Formula & Space group & Case & Theory & Remark & Result & lab value \\
\hline
C4H4Cl2 & P-1 & at 4.5 GPa & r2SCAN+D3(BJ) & - & theoretical band gap 2.19 eV & - \\
monoclinic BiSeI & P21/m & - & optPBE-vdW & - & energy of formation -0.60 eV/atom & BiSeI (Pnma): formation enthalpy = -102.7 kJ/mol (powder, 298 K, EMF of concentration cells) \\
rhombohedral ZnHg4SeTe4 & R3m & +1% uniaxial deformation along [0001] & r2SCAN & - & volume 33.1 Å³/atom & - \\
corundum-type In2O3 & - & applied [1-100]–[11-20] shear of +4.5% & PBEsol & doubtful & hole mass (harmonic mean over directions) 1.484 m_e & - \\
cubic GaIn3Ir8Fe4 & Pm-3m & - & PBEsol & - & density of states within about 0.4 eV of the Fermi level 0.877 states/eV per atom; spin polarisation near the Fermi level -66.27 %; largest spin moment on one atom 3.230 μB & - \\
rhombohedral Ru5W2 & R-3m & +2.4% (0001) biaxial strain & r2SCAN & - & volume 14.8 Å³/atom & - \\
tetragonal Sr4PBiS & I4mm & under 3 GPa & r2SCAN & - & theoretical band gap 1.13 eV & - \\
tetragonal Co4Fe3Si & I41/amd & - & r2SCAN & - & density 7.990 g/cm³; mean distance to the nearest neighbour 2.439 Å; lattice constant a 5.627 Å; lattice constant c 11.32 Å & - \\
monoclinic Cd4GeSiO8 & P2/m & +2.4% (010) biaxial strain & rev-vdW-DF2 & - & volume 12.0 Å³/atom & - \\
tetragonal CoSi4O10 & P4/ncc & - & vdW-DF2 & - & largest spin moment on one atom 1.979 μB & - \\
hexagonal TaC2 & P6/mmm & constrained to the TaB2 lattice & r2SCAN & - & density of states within about 0.2 eV of the Fermi level 0.454 states/eV per atom; mean Fermi velocity 8.370 10⁵ m/s & - \\
trigonal ZrSeTe & P3m1 & - & r2SCAN+rVV10 & - & density of states within about 0.2 eV of the Fermi level 0.188 states/eV per atom & - \\
La2V2B3 & C2/m & - & rMS-RPBEl & doubtful: it includes the strain energy of another functional's geometry & energy of formation -0.03 eV/atom & - \\
orthorhombic Fe2ZnO4 & Imma & - & PBEsol & - & volume 10.3 Å³/atom & Fe2ZnO4 (Fd-3m): volume = 10.74 Å³/atom (diffraction) \\
Co3Au2AgPb2 & Amm2 & - & PBEsol & - & net moment 0.61 μB/atom & - \\
monoclinic Co2Cu2TeO6 & C2/m & - & PET-OMat-S (machine-learned potential) & - & volume 11.7 Å³/atom & - \\